DFT results

At the PBE level, a two-dimensional crystal of GeO4Sn shows an EA of 5.68 eV.
At the LDA level, a two-dimensional crystal of Ge2SeSn2Te3 (under an in-plane biaxial strain of -0.8%) (remark: doubtful) shows an EA of 3.86 eV.
According to revPBE, InYZn [#74] (uniaxial strain ∥ [010]: +3%) has a mean density of states in a window of roughly ±0.2 eV centred on E_F of 0.794 states/eV per atom, a strain energy per atom of 5.261 meV/atom and a uniaxial stress (+ tensile, − compressive) of 2.474 GPa.
According to GFN1-xTB (tight binding), As2In5P3 [#44] has a Voigt–Reuss–Hill shear modulus of 20.55 GPa, a Young's modulus (Voigt–Reuss–Hill average) of 55.47 GPa, a Voigt-Reuss-Hill Poisson ratio ν_VRH of 0.349, a Vickers hardness predicted by an empirical model of 3.104 GPa, a longitudinal wave velocity of the polycrystalline aggregate of 4.212 km/s and a transverse elastic wave velocity in the polycrystal of 2.027 km/s.
According to PET-OMAD-S+D3(BJ) (machine-learned potential), pyrargyrite Ag3S3Sb has a mean atomic volume of 19.8 Å^3/atom. Experimentally, it has a volume of 21.91 Å³/atom (diffraction).
At the PBEsol level, NaH2AlCO5 [Imma] (+2% uniaxial strain along [001]) shows a strain energy per atom of 0.768 meV/atom and a uniaxial stress (+ tensile, − compressive) of 1.379 GPa.
At the PBE+D3(BJ) level, NbReSe4 [#187] shows a formation enthalpy of -0.51 eV/atom.
According to GFN1-xTB (tight binding), AlB3N4 [#44] (4 GPa) has a theoretical E_g^dir of 1.220 eV.